At the DFT (r2SCAN) level, Pd2Si (space group P-62m) shows a DOS near E_F (about ±0.4 eV) of 0.204 states/eV per atom.

According to DFT (PBEsol), orthorhombic tridymite (SiO2) (space group C2221) has an a of 5.001 angstrom, a lattice parameter b of 8.877 angstrom and a lattice parameter c of 8.316 angstrom. In the lab, it shows a = 5.034, b = 8.755, c = 8.212 Å (diffraction, on the paper's own axes).

According to revTPSS, a titanium atom occupying a scandium lattice site (Ti_{Sc}) in intermetallic ScNi₂ (space group #227) (1/8 substitution) has a DOS near E_F (about ±0.4 eV) of 0.848 states/eV per atom.

According to LDA (VWN), a (101) film of RuNi (about 8 Å thick ({111} on the underlying cubic axes), with Al for the outermost Ni) has a DOS near E_F (about ±0.2 eV) of 1.227 states/eV per atom.

According to MACE-MPA-0 (machine-learned potential), the strontium calcium platinum oxide SrCaPt₆O₈ (space group #200) has a formation energy from the elements of -1.18 eV per atom.

According to HSE03, the (11-20) surface of wurtzite AlN (space group P63mc) (6.3 Å film) has an EA of 2.77 eV. When AlN (wurtzite, P63mc) is measured, the electron affinity is 1.9 eV (298 K).

At the DFT (LDA) level, a neutral Sn vacancy in TaSnSe4 (space group P2/m) (24-atom cell, from the pure elements) (remark: doubtful: it includes the strain energy of another functional's geometry) shows a ΔE_f of 2.11 eV.

According to DFT (r2SCAN), a (100) slab of vanadium niobium oxide VNbO₄ (space group #119) (7.8 Å thick film) has an EA of 4.74 eV.

According to DFT (LDA), a neutral Se vacancy in a sheet of NbSe2 (36-atom cell) has a work function of 5.58 eV.

According to DFT (PBE), the (10-10) surface of La2Pd4CdPb (space group P-3m1) (12.1 Å film) has a DOS near E_F (about ±0.2 eV) of 0.598 states/eV per atom.

According to revPBE, a nitrogen atom occupying a carbon lattice site (N_{C}) (next to 3 Nb and 3 Ta) in hafnium tantalum niobium carbide HfTa₂Nb₂C₅ (space group #8) (1/15 substitution) has a DOS near E_F (about ±0.4 eV) of 0.301 states/eV per atom.

According to MACE-MPA-0 (machine-learned potential), Hg₃Mg₄Se₂Te₆Zn (space group #8) has an aggregate shear-wave velocity V_S of 1.639 km/s and a θ_D^el of 170.2 K.

At the DFT (PBEsol) level, a neutral Ag vacancy in BaAgBi (space group P63/mmc) (24-atom cell, from the pure elements) shows a ΔE_f of 0.48 eV.

According to DFT (PBEsol), a neutral vacant indium site (Vac_{In}) in CIn₂NTi₄ (space group #164) (32 atoms/cell) has an average outward displacement of the defect's nearest neighbors of -0.001 angstrom and a largest displacement of a host atom of 0.039 angstrom.

At the WC level, a niobium atom occupying a rhenium lattice site (Nb_{Re}) in barium rhenium oxide BaReO₃ (space group #221) (25% Nb-doped) shows a DOS near E_F (about ±0.4 eV) of 0.468 states/eV per atom.

According to DFT (PBEsol), a (101̄0) slab of wurtzite cadmium sulfide (space group #186) (7.1 Å thick film) has an average nearest-neighbour interatomic distance of 2.447 angstrom, a film thickness measured between the outermost atomic centers of 5.256 angstrom and a shortest nearest-neighbor distance of 2.409 angstrom.